Calculated properties

Sn$_7$CdO$_8$ (Pmm2, #25), two-dimensional (2D) nanosheet, 2 layers by r2SCAN+rVV10 (remark: doubtful) => ionization potential 4.85 eV
ordered Mg$_{0.375}$Cd$_{0.625}$S (R3m, #160), neutral Mg-site vacancy (V$_\text{Mg}$) (site 2 of 3), 48-atom cell by r²SCAN => net spin moment of the cell 1.94 μB, largest spin moment on one atom 0.304 μB
TiAl8 (I4/mmm) by LDA => lowest optical phonon at the zone centre (negative if imaginary) 131.4 cm⁻¹
Rh$_6$Sc$_2$B(111) surface (Fm$\bar{3}$m, #225), 9.1 Å film by GGA-PBEsol => density of states within about 0.2 eV of the Fermi level 0.942 states/eV per atom
Bi$_2$BaO$_6$(010) surface (Fddd, #70), 8.1 Å film by GGA-PBEsol => surface energy 0.70 J/m²
Pb5SSe3Te (Cm), (010) surface, 8.7 Å film by HSE => mean distance to the nearest neighbour 2.827 Å, distance between the film's outermost nuclei 7.064 Å, shortest distance between two atoms 2.718 Å
Sn$_2$Si$_7$C$_3$ (Cm, #8) by r²SCAN => volume 16.5 Å³ per atom
NiCu$_5$Sc$_2$Ge (Cm, #8) by SevenNet-0 (machine-learned potential) => transverse speed of sound in a polycrystal 2.004 km/s, elastic Debye temperature 277.1 K
AgPdSc (I4mm, #107) by PET-OMat-S (machine-learned potential) => elastic constant C44 44.18 GPa, Poisson's ratio (Hill average) 0.355
LiLuSe2 (R-3m) by HSE => bulk modulus 45 GPa
Heusler AlNi$_2$Hf by WC => density of states within about 0.4 eV of the Fermi level 0.671 states/eV per atom
Ga4Al2N3P3 (R3) by HSE => calculated gap between filled and empty levels 0.000 eV
B$_4$P$_2$AsSb(11$\bar{2}$0) surface (R3m, #160), 6.7 Å film by HISS (remark: doubtful: it includes the strain energy of another functional's geometry) => surface energy 1.52 J/m²
SnMn$_3$ (P6$_3$/mmc, #194) by LDA => density of states within about 0.2 eV of the Fermi level 1.502 states/eV per atom, spin polarisation near the Fermi level 60.33 %, largest spin moment on one atom 1.354 μB [measured: ordered moment = 3 μB (for Mn, by neutron diffraction)]
Pb3Ga3Ge2SbO14 (P321), neutral Ga vacancy, 46-atom cell by HSE => mean outward shift of the defect site's first shell of neighbours 0.280 Å, largest shift of a host atom 1.156 Å
WSeTe (C2/m, #12), two-dimensional (2D) nanosheet, 4 layers by HLE17 => work function 5.83 eV
NbZnF$_6$ (P312, #149), neutral O interstitial (O$_\text{i}$), 24-atom cell by HSE (remark: doubtful: the run may have ended in a false, metastable or unconverged electronic or spin state) => density of states within about 0.4 eV of the Fermi level 0.274 states/eV per atom
Al$_4$Ga$_3$ZnCa$_2$ (P$\bar{4}$m2, #115) by vdW-DF2 => density of states within about 0.4 eV of the Fermi level 0.260 states/eV per atom
cubic TiS$_2$ (Fd$\bar{3}$m, #227) by r²SCAN => lattice constant a 9.809 Å, density 3.152 g/cm³, mean distance to the nearest neighbour 2.428 Å, mean distance from Ti to its 6 nearest neighbours 2.428 Å [measured: TiS2 (C6, P-3m1): density = 3.27 g/cm³]
TaHfC$_2$(100) surface (P4/nmm, #129), 8.0 Å film by HSE => work function 3.61 eV
CoMo$_5$Ta$_6$(001) surface (Immm, #71), 6.7 Å film by r²SCAN => surface energy 2.99 J/m²
Zn$_2$CdMg$_2$Se$_5$ (I$\bar{4}$m2, #119), neutral Cd on the Zn site (Cd$_\text{Zn}$), 30-atom cell by HSE => calculated widest gap near the Fermi level 2.429 eV, calculated gap between filled and empty levels 2.429 eV
Sn$_4$Ni$_2$Co(110) surface (C2/m, #12), 7.6 Å film by PET-OMat-S (machine-learned potential) => surface energy 1.07 J/m²
stillwellite-type SrBPO$_5$, neutral He interstitial (He$_\text{i}$), 24-atom cell by RS-DDH => calculated widest gap near the Fermi level 9.723 eV, calculated gap between filled and empty levels 9.723 eV